When NiAl4Ga in P4/mmm is calculated with DFT-HSE06, the volume per atom is 16 Å³ per atom.

We ran DFT-r2SCAN on PbHg₃TeSe₃ in Cm and found that its density ρ is 7.893 g cm⁻³, its average nearest-neighbour interatomic distance is 2.674 angstrom, its lattice parameter a is 8.469 angstrom, its cell parameter along the b axis is 8.933 angstrom, its c-axis length is 7.447 angstrom and its conventional unit-cell parameter β is 118.8 °.

When Cu₇Te in Fm-3m is calculated with DFT-r2SCAN, the volume per atom is 13 Å³ per atom.

We ran DFT-PBEsol on Ba₂F₂ClBr in P4mm and found that its wavenumber of the lowest-lying optical phonon at the Brillouin zone centre (negative if imaginary) is 74.38 cm^-1, its mean κ_lat (T = 300 K) is 1.730 W/m-K, its phonon thermal conductivity perpendicular to the c-axis at 300 K is 1.976 W/m-K, its c-axis component of the lattice thermal conductivity tensor at 300 K is 1.237 W/m-K and its average κL at 300 K (isotopically pure) is 1.736 W/m-K.

When BaAuSi2Ge in I4mm is calculated with SevenNet-0 (machine-learned potential), the wavenumber of the lowest-lying optical phonon at the Brillouin zone centre (negative if imaginary) is 47.84 cm^-1.

When LaAg₂Al₂ in I4/mmm (-0.75% equibiaxial strain in (110)) is calculated with DFT-HSE06, the DOS near EF (about ±0.2 eV) is 0.439 states/eV per atom, the strain-induced change in total energy is 0.931 meV/atom and the ⟨σ∥⟩ (tension positive) is -0.947 GPa.

When beta-PbO₂ (+1.5% axial strain along [100] at fixed cross-section) is calculated with DFT-HSE06, the calculated Eg (direct) is 0.467 eV, the strain-induced change in total energy is 1.513 meV/atom and the σ_uniaxial (tensile > 0) is 2.310 GPa.

When NaSrInF₆ in P312 (under an applied pressure of 5 GPa) is calculated with optB88-vdW, the volume per atom is 15 Å³ per atom.

We ran r2SCAN+D3(BJ)-ATM on Fr₂K₂OCl₂ in I4/mmm and found that its wavenumber of the lowest-lying optical phonon at the Brillouin zone centre (negative if imaginary) is 28.37 cm^-1, its average ε∞ is 2.814 and its static refractive index n(0) averaged over directions is 1.678.

We ran DFT-PBEsol on B₃PAsSb in P3m1 and found that its elastic tensor component C13 is 42.14 GPa, its elastic tensor component C33 is 327.6 GPa, its elastic tensor component C44 is 104.1 GPa, its Poisson's ratio (Hill) is 0.163, its Vickers hardness (empirical model) is 17.40 GPa and its vL (polycrystal) is 7.543 km/s.

We ran DFT-HSE06 on Pb₂MgSnTe₄ in R3m (-1% equibiaxial strain in (11-20)) and found that its lattice parameter a is 4.457 angstrom, its c-axis length is 43.54 angstrom, its density ρ is 7.037 g cm⁻³, its average nearest-neighbour interatomic distance is 3.097 angstrom, its minimum first-shell distance around Te is 2.971 angstrom and its distance from Te to its farthest first-shell neighbor is 3.266 angstrom.

We ran DFT-HSE06 on In₂Al₂N₃As in Cmm2 (using the Ga₂Al₂N₃As cell parameters) and found that its wavenumber of the lowest-lying optical phonon at the Brillouin zone centre (negative if imaginary) is 89.39 cm^-1.

When Al2Ga2Sb3P in Cmm2 is calculated with DFT-PBEsol, the heat of formation is -0.2 eV per atom.

In the lab, Ba (Im-3m) shows a volume of 63.44 Å³/atom (300 K, diffraction). We ran PET-OMat-S (machine-learned potential) on Ba in Im-3m and found that its volume per atom is 64 Å³ per atom.

When HfTiCu in I4mm is calculated with PET-MAD-S 1.6 (machine-learned potential), the bulk modulus B0 is 112 GPa.

We ran LDA+U on CuBi₂CrO₆ in C2/m (remark: doubtful) and found that its total magnetic moment per atom is 0.1 μB/atom.

Experiment gives GeO2 (rutile, P42/mnm) a band gap of 4.68 eV. When GeO₂ in Pa-3 is calculated with DFT-PBEsol, the calculated Eg (direct) is 1.145 eV.

When Hf2GeTiO8 in Cmm2 is calculated with DFT-r2SCAN, the volume per atom is 11 Å³ per atom.

When Rb₂CaCl₂I₂ in I4/mmm (+2% equibiaxial strain in (001)) is calculated with TASK, the calculated Eg (direct) is 6.079 eV.

We ran PBEsol+DMFT on Ta10ZrV in C2/m and found that its maximum dynamically screened moment of a d shell in the paramagnetic state is 0.679 μB, its max. instantaneous d moment is 1.992 μB and its quasi-particle mass in units of the bare band mass is 1.091.

When TiSn in P6/mmm is calculated with TPSS (remark: doubtful), the heat of formation is -0.3 eV per atom.

We ran DFT-PBEsol on ZrReSn₂S₈ in C2/m and found that its volume per atom is 22 Å³ per atom.

We ran rev-vdW-DF2 on CaMgPt₂Al in I-4m2 (remark: doubtful: it includes the strain energy of another functional's geometry) and found that its heat of formation is -0.9 eV per atom.

We ran DFT-r2SCAN on Ba₃InO in Pm-3m and found that its lattice parameter a is 5.504 angstrom, its density ρ is 5.406 g cm⁻³, its average nearest-neighbour interatomic distance is 2.980 angstrom and its mean bond length at the O site for 6-fold coordination is 2.752 angstrom.

We ran r2SCAN+rVV10 on Co₄AlIn₂Ge in Pmmm and found that its volume per atom is 13 Å³ per atom.

When MgP₂O₆ in P-31m is calculated with DFT-PBEsol, the mh* (harmonic average over directions) is 2.850 mₑ, the polycrystalline shear modulus in the Voigt-Reuss-Hill approximation is 113.3 GPa, the Young's modulus (Voigt–Reuss–Hill average) is 279.9 GPa, the elastic tensor component C11 is 490.9 GPa and the elastic tensor component C12 is 151.2 GPa.

We ran r2SCAN-L on W₃Ir in Pm-3n and found that its DOS near EF (about ±0.2 eV) is 0.972 states/eV per atom.

When ScAsO₄ in I4₁/a is calculated with Hartree-Fock, the volume per atom is 10 Å³ per atom.

When HfAuAg₂ in I4/mmm is calculated with DFT (LDA), the DOS near EF (about ±0.2 eV) is 0.527 states/eV per atom and the average Fermi velocity is 4.715 10⁵ m/s.

When Ga2SeTe2 in Cc (-0.5% biaxial strain in the (010) plane) is calculated with DFT-r2SCAN, the wavenumber of the lowest-lying optical phonon at the Brillouin zone centre (negative if imaginary) is 42.05 cm^-1, the average ε∞ is 8.016 and the static refractive index n(0) averaged over directions is 2.831.

When TiPtRhZn in I-4m2 is calculated with DFT-PBEsol, the elastic tensor component C13 is 183.1 GPa, the elastic tensor component C33 is 289.3 GPa, the elastic tensor component C44 is 110.6 GPa, the polarization-averaged intraband plasma energy is 4.953 eV, the Drude ħω_p (c-axis component) is 7.557 eV and the orientationally averaged ρλ figure of merit is 12.62 10⁻¹⁶ Ω m².

We ran DFT-r2SCAN on Sc₃S₂ in R-3m and found that its volume per atom is 20 Å³ per atom.